GLLB-SC gives orthorhombic AsBrPbSr [Pmm2] (remark: doubtful) an electron effective mass m* of 0.81 m0. DFT (PBEsol) predicts that monoclinic O2Zr [P2_1/c] has an electron effective mass m* of 1.40 m0. DFT (PBE) predicts that hexagonal O2Si [P6_322] has an electron effective mass m* of 0.56 m0. Experiment gives O2Si (amorphous) an electron mass of 0.5 m_e (film, tunnelling effective mass, thermally grown thin oxide, Fowler-Nordheim tunnelling). r2SCAN meta-GGA predicts that tetragonal Ba2O6PbZr [P4/mmm] has an electron effective mass m* of 0.22 m0. PBE+D3(BJ) predicts that hexagonal GaN (biaxial ε_∥ = +1.5%, (0001) plane) has an electron effective mass m* of 0.15 m0. When unstrained GaN (P63mc) is measured, the electron mass is 0.22 m_e (300 K, experimental literature value). mBJ gives elpasolite AgCl6Cs2In an electron effective mass m* of 0.40 m0. r2SCAN meta-GGA predicts that BeCdHgSe3 [P3m1] has an electron effective mass m* of 0.08 m0. DFT (PBEsol) predicts that Zn2InAl3O8 [R-3m] (+3.6% shear strain between [1-100] and [0001]) has an electron effective mass m* of 0.30 m0. r2SCAN meta-GGA predicts that monoclinic GeHf2O8Ti [P2] (+1.5% uniaxial deformation along [001]) (remark: doubtful) has an electron effective mass m* of 1.29 m0. PBE+D4 predicts that monoclinic ordered Mg0.375Cd0.125Zn0.5O [Pm] has an electron effective mass m* of 0.20 m0. PBEsol+D3 gives NaLiS2 [P3m1] an electron effective mass m* of 0.52 m0. DFT (PBEsol) gives hexagonal O2Sn [P6_222] an electron effective mass m* of 0.36 m0. When O2Sn (P42/mnm) is measured, the electron mass is 0.3 m_e (density-of-states). DFT (PBE) gives trigonal AlGa3O9Ti2 [P-3m1] an electron effective mass m* of 0.73 m0. DFT-LDA predicts that trigonal ordered In0.25Ga0.75Se [P3m1] has an electron effective mass m* of 0.07 m0. AM05 gives rhombohedral ordered PbS0.5Se0.5 [R3m] an electron effective mass m* of 0.51 m0. TPSS gives rhombohedral ordered Sn0.4Si0.6C [R3m] an electron effective mass m* of 0.32 m0.